Simulation summary

Task: estimate the PET-OMat-S (machine-learned potential) result for an ordered GaP0.6As0.4(100) slab in C2, #5 (8.7 Å thick).
Answer: surface energy 0.96 J/m^2

Task: estimate the DFT (r2SCAN) result for ScNiAl in P31m.
Answer: average DOS within approximately ±0.4 eV of the Fermi level 0.674 states/eV per atom

Task: estimate the DFT (PBEsol) result for U2Pd2Sn intermetallic in P4/mbm, #127.
Answer: average DOS within approximately ±0.2 eV of the Fermi level 2.995 states/eV per atom, DOS spin polarization near E_F 76.07 % and largest local spin magnetic moment μ_spin 1.961 μ_B
Experiment gives it an ordered moment of 2 μB (for U, give or take 0.1, at 10 K, by neutron diffraction).

Q: What does r²SCANh give for Mg2Zn4S5Te in Cm, #8?
A: The calculated VBM–CBM gap is 2.12 eV.

Q: What does DFT (r2SCAN) give for Sr2HfAlO6 in Fm-3m?
A: The cell parameter a is 7.905 Å.

Q: What does DFT (r2SCAN) give for a Cr4GeC2As(11-20) slab in P-6m2, #187 (7.3 Å thick)?
A: The average DOS within approximately ±0.2 eV of the Fermi level is 0.658 states/eV per atom, the DOS spin polarization near E_F is 30.17 % and the largest local spin magnetic moment μ_spin is 2.485 μ_B.

Task: estimate the hybrid DFT (HSE06) result for the point defect Ta_Sb (next to 6 Se) in Sb2Se2Te in R3m, #160 (site fraction 1/14) (remark: doubtful: it includes the strain energy of another functional's geometry).
Answer: substitutional energy -0.26 eV

Q: What does r²SCAN-L give for the point defect Mo_Ti in Ti2Ru intermetallic in I4/mmm, #139 (site fraction 1/18)?
A: The average DOS within approximately ±0.4 eV of the Fermi level is 0.881 states/eV per atom.

Q: What does MEAM (force field) give for a fcc Ni(111) slab (8.0 Å thick)?
A: The surface energy is 1.60 J/m^2.
In experiments on Ni (fcc, Fm-3m), the mean surface energy is 2.27 J/m² (value for 0 K).

Task: estimate the hybrid DFT (HSE06) result for the (010) face of Hf2CuGe (hafnium copper germanide) in P21/m, #11 (3.7 Å thick).
Answer: calculated VBM–CBM gap 0.00 eV

Q: What does hybrid DFT (HSE06) give for the point defect Li_Ag in Ta8Ag intermetallic in I4/mmm, #139 (site fraction 1/5)?
A: The substitutional energy is 0.69 eV.

Task: estimate the MS1 result for the point defect Ge_Sb in Sr4SbP2 in I-42d, #122 (site fraction 1/4).
Answer: average DOS within approximately ±0.4 eV of the Fermi level 0.675 states/eV per atom

Task: estimate the hybrid DFT (HSE06) result for Pd4Sn in Fdd2.
Answer: average DOS within approximately ±0.4 eV of the Fermi level 0.360 states/eV per atom

Q: What does DFT (PBEsol) give for the (100) face of LaAg2SnGe (lanthanum silver tin germanide) in I4mm, #107 (4.4 Å thick)?
A: The calculated VBM–CBM gap is 0.00 eV.

Task: estimate the SevenNet-l3i5 (machine-learned potential) result for Rb2HOCl in P21/m, #11.
Answer: volume per atom 26.0 Å3/atom

Task: estimate the DFT (PBEsol) result for Cs2CaCl2IBr in Cmcm, #63.
Answer: formation energy -2.12 eV per atom